r2SCAN gives K$_2$ReH$_9$ in #189 a calculated energy gap of 5.66 eV.
HSE06 predicts that Sr$_3$WO$_4$F$_4$ in #121 has a calculated energy gap of 6.91 eV.
r2SCAN gives KHgAs in P63/mmc a calculated energy gap of 0.00 eV. In experiments on KHgAs (P63/mmc), the band gap is 0.14 eV (single crystal, thermal activation fit of resistivity).
G0W0 with spin-orbit coupling predicts that Ba$_2$AsCl in #166 has a calculated energy gap of 2.14 eV.
HSE06 gives RbSn2F5 in I4/mmm a calculated energy gap of 4.22 eV.
r2SCAN gives ThSn in #225 a calculated energy gap of 0.00 eV.
HSE06 gives BiSbO3 in R3m a calculated energy gap of 2.43 eV.
HSE06 predicts that Be$_{10}$P$_2$Se$_7$ in #156 has a calculated energy gap of 1.49 eV.
HSE06 predicts that BeCO3 in R-3c has a calculated energy gap of 6.66 eV.
HSE06 predicts that Na2Zr(O2)3 in P-62m has a calculated energy gap of 3.77 eV.
r2SCAN gives LiLaSnSi in Cmcm a calculated energy gap of 0.00 eV.
DD-RSH-CAM with spin-orbit coupling predicts that CsAsS$_2$O$_8$ in #1 has a calculated energy gap of 9.02 eV.
G0W0 with spin-orbit coupling predicts that Cs3AuI2 in I4/mmm has a calculated energy gap of 5.06 eV.
HSE06 predicts that K$_4$ZnAs$_2$ in #166 has a calculated energy gap of 1.38 eV.
HSE06 gives Ba2CuBi in Fm-3m a calculated energy gap of 0.46 eV.
HSE06 predicts that MgZn$_2$As$_2$ in #164 has a calculated energy gap of 0.68 eV.
HSE06 gives scheelite-type PbMoO$_4$ a calculated energy gap of 3.61 eV.
r2SCAN predicts that Ta$_2$BP in #194 has a calculated energy gap of 0.00 eV.
GW (G0W0 from r2SCAN) predicts that Na$_2$Sr$_2$Ti$_4$VSi$_2$O$_{16}$(PO$_4$) in #5 (start: r²SCAN) has a calculated energy gap of 4.92 eV.
optB86b-vdW gives Li$_3$BiH in #71 a calculated energy gap of 0.00 eV.
r2SCAN gives KBr$_2$Cl in #129 a calculated energy gap of 1.74 eV.
HSE06 predicts that LiBeH$_2$(BH$_4$) in #5 has a calculated energy gap of 5.72 eV.
HSE06 gives VO$_2$F in #1 a calculated energy gap of 3.18 eV.
HSE06 predicts that IrSi$_3$As$_3$ in #8 has a calculated energy gap of 1.56 eV. When it is measured, the band gap is 1.2 eV (powder, diffuse reflectance).
QSGW predicts that ZnMoO$_4$·H$_2$O in #2 has a calculated energy gap of 7.37 eV.
HSE06 predicts that Rb$_3$Ca$_2$Cl$_7$ in #139 has a calculated energy gap of 6.33 eV.
r2SCAN+rVV10 predicts that Cs2TiCl6 in Fm-3m has a calculated energy gap of 2.52 eV. In experiments on Cs2TiCl6 (Fm-3m), the optical gap is 2.54 eV (film, optical absorption onset).
r2SCAN gives LuHg8Ga in R-3m a calculated energy gap of 0.00 eV.
r2SCAN+D3 gives (HF)$_3$(NF$_3$) in #148 a calculated energy gap of 7.55 eV.
HSE06 predicts that BeThB$_2$O$_6$ in #4 has a calculated energy gap of 6.39 eV.
HSE06+D3 gives WTe$_2$ in #194 a calculated energy gap of 0.98 eV. When WTe2 (1T', 6-layer polytype) is measured, the band gap is 0.06 eV (quantum spin Hall monolayer on bilayer graphene/6H-SiC, ARPES).
G0W0 with spin-orbit coupling predicts that Cs$_2$NaAs$_7$ in #160 has a calculated energy gap of 2.23 eV.